Computed values

| Compound | Space group | System | Method | Theoretical lowest direct bandgap [eV] | measured |
|---|---|---|---|---|---|
| InAl2Sb2As | P3m1 | - | PBEsol0 | 1.591 | - |
| orthorhombic ordered W0.25Mo0.75S2 | Pmm2 | (010) in-plane biaxial strain of +2%, no out-of-plane cell relaxation | HSE06@PBE | 1.836 | - |
| hexagonal boron nitride (BN) | P-6m2 | +2% (0001) biaxial strain | GW (G₀W₀@PBE) | 5.683 | BN (hexagonal (h-BN), P63/mmc): smallest direct gap = 6.45 eV (film, doped, 300 K, photocurrent excitation spectroscopy) |
| KF | Fm-3m | +3.6% biaxial strain in the (111) plane | GW (G₀W₀@PBEsol) | 9.291 | unstrained KF (Fm-3m): band gap = 11.0 eV |
| tetragonal AsGa4P2Sb | I-4 | +0.8% (110) biaxial strain | DFT (PBE) | 0.719 | - |
| In3SbS3 | R3c | on the lattice of Ag3SbS3 | HSE06@PBE | 1.699 | - |
| monoclinic CdMgO3Zn | P21 | -1.5% (001) biaxial strain | mBJ | 2.717 | - |
| Mg2Cd3O5 | R3m | - | DFT (PBE) | 0.417 | - |
| cubic ordered In0.75Ga0.25P | P-43m | [111] axis strained by -3%, remaining dimensions unchanged | PBE0@PBE | 2.343 | In0.75Ga0.25P (P63mc): band gap = 1.6 eV (nanostructure, 10 K, photoluminescence assigned to band-to-band emission) |
| tetragonal O6PbSnZr2 | P4/mmm | - | DFT (PBEsol) | 1.974 | - |
| B2AlN3 | Imm2 | - | GW (G₀W₀@PBE) | 4.809 | - |
| orthorhombic O6Sr2TiZr | Amm2 | - | DFT (PBE) | 3.200 | - |
| monoclinic HfO6SiZr | P2 | under 0.5 GPa | HSE06@PBE | 6.484 | - |
| alpha-cesium lead iodide | - | - | PBEsol0 | 2.567 | - |
| Mg2CdZnO4 | Pm | +1.12% shear strain between [001] and [010] | HSE06@PBE | 2.738 | - |
| trigonal ordered MoS1.5Se0.5 | P3m1 | +3.6% shear deformation between [11-20] and [0001] | PBE+D3(BJ) | 1.304 | - |